Q: What does MACE-MPA-0 (machine-learned potential) give for PtPd3Ge4 (Pm) (-1% biaxial strain in the (001) plane)?
A: The energy relative to the unstrained cell is 1.633 meV/atom and the mean in-plane stress, positive in tension is -1.604 GPa.

Q: What does DFT-PBEsol give for a freestanding sheet of Sn$_2$Se$_3$Te (remark: doubtful)?
A: The work function is 5.33 eV.

Q: What does DFT-PBE give for Cd$_2$SeTe (P-4m2) (remark: doubtful: it includes the strain energy of another functional's geometry)?
A: The energy relative to the Pmc21 structure is 0.56 meV/atom.

Task: estimate the SevenNet-0 (machine-learned potential) result for Mg$_5$S$_4$Se (I4/mmm).
Answer: formation energy -1.37 eV per atom

When Al (Fm-3m) is measured, the shear modulus is 26.5 GPa (298 K) and the Young's modulus is 70 GPa (bulk).
Q: What does SevenNet-l3i5 (machine-learned potential) give for hcp aluminium (P6$_3$/mmc)?
A: The shear modulus (Hill average) is 17.27 GPa, the Young's modulus (Hill average) is 48.08 GPa, the elastic constant C11 is 116.1 GPa, the elastic constant C12 is 73.85 GPa, the elastic constant C13 is 58.23 GPa and the elastic constant C33 is 79.67 GPa.

Task: estimate the DFT-PBEsol result for a freestanding sheet of ScAsSe$_2$Te (remark: doubtful).
Answer: electron affinity 5.10 eV

Q: What does mBJ give for Ni2GeO4 (Fd-3m) (-0.75% biaxial strain in the (001) plane)?
A: The electron effective mass is 0.43 electron masses.

Task: estimate the DFT-PBEsol result for Mg3Zn2O5 (R-3m) (-3% uniaxial strain along [1-100]).
Answer: lattice constant a 2.937 Å, lattice constant c 36.87 Å, density 5.035 g/cm³, mean distance to the nearest neighbour 2.070 Å, shortest distance from O to its first shell of neighbours 2.061 Å and longest distance from O to its first shell of neighbours 2.151 Å

Task: estimate the MACE-MPA-0 (machine-learned potential) result for Sn$_2$SO$_3$ (R-3m).
Answer: lowest optical phonon at the zone centre (negative if imaginary) 50.09 cm⁻¹

Q: What does DFT-r2SCAN give for CoTiNiAl (Pmmm) (constrained to the CoPtNiAl lattice)?
A: The calculated band gap is 0.00 eV.

Task: estimate the LAK result for Ba$_3$HfTi$_2$O$_9$ (Amm2) (remark: doubtful: it includes the strain energy of another functional's geometry).
Answer: formation energy -3.54 eV per atom

Task: estimate the DFT-PBEsol result for SrHfSb$_2$S$_2$ (P4mm).
Answer: density 6.734 g/cm³, mean distance to the nearest neighbour 2.730 Å, lattice constant a 4.029 Å, lattice constant c 8.717 Å and mean distance from the S site to its first shell of neighbours 3.221 Å

Task: estimate the DFT-r2SCAN result for GaSc2Al3N6 (Amm2).
Answer: electron effective mass 0.44 electron masses

Q: What does DFT-r2SCAN give for zincblende SiGe (F-43m) (-1% equibiaxial strain in (001))?
A: The lowest optical phonon at the zone centre (negative if imaginary) is 419.6 cm⁻¹.

Task: estimate the DFT-PBEsol result for In$_5$ScN$_6$ (P31m) (remark: doubtful).
Answer: hole mass (harmonic mean over directions) 0.357 m_e

Task: estimate the DFT-PBE result for BaSrAl8 (Cmmm) (-1.6% uniaxial strain along [100]).
Answer: volume 22.8 Å³ per atom

Task: estimate the DFT-PBE result for Ga$_2$Cu (P-3m1).
Answer: formation energy -0.01 eV per atom

Task: estimate the DFT (LDA) result for orthorhombic silicon(IV) sulfide (P = 2 GPa).
Answer: hole mass (harmonic mean over directions) 1.134 m_e

Q: What does rev-vdW-DF2 give for MoO3 (Cmcm) (-2.4% biaxial strain in the (010) plane)?
A: The energy relative to the unstrained cell is 18.23 meV/atom and the mean in-plane stress, positive in tension is -9.194 GPa.

Q: What does DFT-PBE give for InAl3N4 (P3m1) (-1% biaxial strain in the (0001) plane)?
A: The energy relative to the unstrained cell is 2.709 meV/atom and the mean in-plane stress, positive in tension is -3.693 GPa.

Experiment gives PbSnO3 (Fd-3m) a band gap of 2.8 eV (powder, UV-vis diffuse reflectance).
Q: What does GW (G0W0 from PBE) give for cubic perovskite lead metastannate?
A: The calculated band gap is 2.19 eV.

Q: What does GFN1-xTB (tight binding) give for fluorite-type cobalt disilicide (Fm-3m) (remark: without LO-TO splitting)?
A: The highest zone-center phonon is 336 cm⁻¹.

Task: estimate the DFT-PBEsol result for Pb$_3$SnRu$_2$O$_9$ (P4/mmm) (+4.5% biaxial strain in (001), no Poisson relaxation).
Answer: magnetic moment 0.27 μB per atom

Task: estimate the DFT (LDA) result for Mo2TiVO8 (Pmmm) (remark: doubtful: the cells may be in different spin or electronic states, so their differences needn't come from the stated change).
Answer: density of states within about 0.4 eV of the Fermi level 0.628 states/eV per atom